Computed values

According to PBEsol, the (11-20) surface of Cd2SeTe (R3m) (6.7 Å film) has an electron affinity χ of 3.98 eV. At the PBE level, a neutral Nb monovacancy (next to 6 N) in C1 N2 Nb2 W1 (P3m1) (supercell size: 24 atoms) shows an average outward movement of the atoms coordinating the defect site of 0.083 Å and a maximum host-atom displacement of 0.139 Å. At the PBEsol level, Ni on the Co site (site 6 of 7) in Co7 Cu3 (Amm2) (doped with 14.3% nickel) shows a density of states N(E) averaged over approximately E_F ± 0.4 eV of 0.933 states/eV per atom, an electron spin polarization in an energy window around E_F of -56.48 %, a net spin magnetic moment per cell of 9.911 μ_B and a largest atomic spin magnetic moment of 1.652 μ_B. At the PBE level, a (111) slab of CaF2-type NiSi2 (9.4 Å thin film) shows a density of states N(E) averaged over approximately E_F ± 0.2 eV of 0.366 states/eV per atom. According to LDA, a neutral Se monovacancy (next to 1 Bi and 2 Sb) in a sheet of Bi1 Sb1 Se2 Te1 (vs. pure elements, 20 atoms/cell) has a defect formation energy of 1.31 eV. According to PBE, Nb substituting for W in WMoN2 (Pmm2) (1 in 8) has a density of states N(E) averaged over approximately E_F ± 0.4 eV of 0.526 states/eV per atom. According to LAK, a neutral Re monovacancy in cubic ReO3 (supercell size: 32 atoms) (remark: doubtful) has a density of states N(E) averaged over approximately E_F ± 0.4 eV of 0.261 states/eV per atom. At the HSE06@PBE level, a sheet of ZnCl2 (R-3m) (3 layers) shows a calculated E_g of 5.75 eV. At the SCAN level, the (010) surface of B3SbAs2 (Imm2) (10.5 Å film) shows a calculated E_g of 0.21 eV. At the PBEsol level, B on the C site in C1 N1 Nb1 Zr1 (R3m) (doped with 14.3% boron) shows an a-axis length of 3.191 Å, a unit-cell parameter c of 15.72 Å, a ⟨d⟩ from the doped site to its 6 NNs of 2.269 Å and a change in cell volume per atom of 0.676 %. According to PBEsol, Mo1 Ru2 W3 (Amm2) (remark: doubtful: the average over energy may be far from the value at the Fermi level itself, and can even change the other way) has a density of states N(E) averaged over approximately E_F ± 0.4 eV of 0.826 states/eV per atom. According to LDA, a neutral Al monovacancy (site 5 of 6) in Al6 Ga1 P7 (Cm) (vs. pure elements, 42 atoms/cell) (remark: doubtful: it includes the strain energy of another functional's geometry) has a defect formation energy of 5.35 eV. According to LDA, a neutral Ru monovacancy (next to 4 Nb and 8 Ru) in Nb1 Ru6 Ta1 (P4/mmm) (vs. pure elements, 32 atoms/cell) has a defect formation energy of 2.54 eV. At the LDA level, a (100) slab of Ge3 La1 Rh1 (I4mm) (6.6 Å thin film) shows an electron work function of 4.20 eV. At the PET-OMAD-S (machine-learned potential) level, HgS (P63mc) shows a V/N of 25.3 Å³/atom. Measurements on HgS (F-43m) find a volume of 25.05 Å³/atom (diffraction). According to r²SCAN, the (001) surface of MgO (Fm-3m) (12.6 Å film) has a VBM depth below vacuum of 5.47 eV. Experiment gives MgO (Fm-3m) an ionisation energy of 6.7 eV (MIES). According to PBE, the (110) surface of NaTl (Pm-3m) (16.3 Å film) has a density of states N(E) averaged over approximately E_F ± 0.2 eV of 0.538 states/eV per atom. According to PET-OMAD-S (machine-learned potential), GeSiO4 (P2/c) has a V/N of 8.4 Å³/atom. According to PBE, a (110) slab of Hf1 O4 Zr1 (I4_1/a) (7.1 Å thin film) (remark: doubtful: it includes the strain energy of another functional's geometry) has a specific surface energy of 1.04 J/m^2. According to PBE, a (11-20) slab of Al1 In1 P1 Sb1 (P3m1) (6.4 Å thin film) has a ⟨d_NN⟩ of 2.513 Å, a z_max − z_min of the slab's atomic positions of 5.204 Å and a shortest interatomic distance d_min of 2.353 Å. According to r²SCAN, a (101) film of Fe1 Ni1 (approximately 10 Å thick, {111} in cubic notation, with aluminum replacing the outermost iron) has a density of states N(E) averaged over approximately E_F ± 0.2 eV of 0.519 states/eV per atom, an electron spin polarization in an energy window around E_F of -37.35 % and a largest atomic spin magnetic moment of 3.009 μ_B. According to PBE0, Ac4 Br3 Cl1 O4 (I4mm) (remark: doubtful: it includes the strain energy of another functional's geometry) has an alloy formation enthalpy from the P4/nmm parent compounds AcOCl and AcOBr of 4.177 meV per atom. At the r²SCAN level, In1 Pd3 (Pm-3m) shows a V/N of 16.1 Å³/atom. At the PBEsol level, a (100) slab of rutile VO2 (P4_2/mnm) (4.6 Å thin film) (remark: doubtful) shows a ⟨d_NN⟩ of 1.780 Å, a z_max − z_min of the slab's atomic positions of 4.226 Å and a shortest interatomic distance d_min of 1.776 Å. At the MS2 level, a (110) film of As1 Ga1 (approximately 8 Å thick, with P on the outermost As sites) shows a VBM depth below vacuum of 5.43 eV. At the r²SCAN level, P on the N site in N1 Zr1 (P6_3/mmc) (doped with 25% phosphorus) shows an a-axis length of 3.277 Å, a unit-cell parameter c of 5.825 Å, a ⟨d⟩ from the doped site to its 6 NNs of 2.627 Å and a change in cell volume per atom of 12.24 %. At the PBEsol level, In5PAs3Sb (R3m) shows a V/N of 28.9 Å³/atom. According to r²SCAN, simple cubic Ge has a density of states N(E) averaged over approximately E_F ± 0.4 eV of 0.475 states/eV per atom. At the r²SCAN level, a (0001) slab of alpha-Co (6.0 Å thin film) shows a density of states N(E) averaged over approximately E_F ± 0.2 eV of 1.003 states/eV per atom, an electron spin polarization in an energy window around E_F of -75.23 % and a largest atomic spin magnetic moment of 2.016 μ_B. According to PBEsol, chalcopyrite LiInTe2 has a compression modulus of 26 GPa. At the HSE06@PBE level, a sheet of SnPtS2Se2 shows a calculated E_g of 1.48 eV. According to rVV10, a sheet of Cr1 H2 O2 (Cmc2_1) (1 layer thick) (remark: not the ground state) has a cleaving energy of 0.84 J/m^2.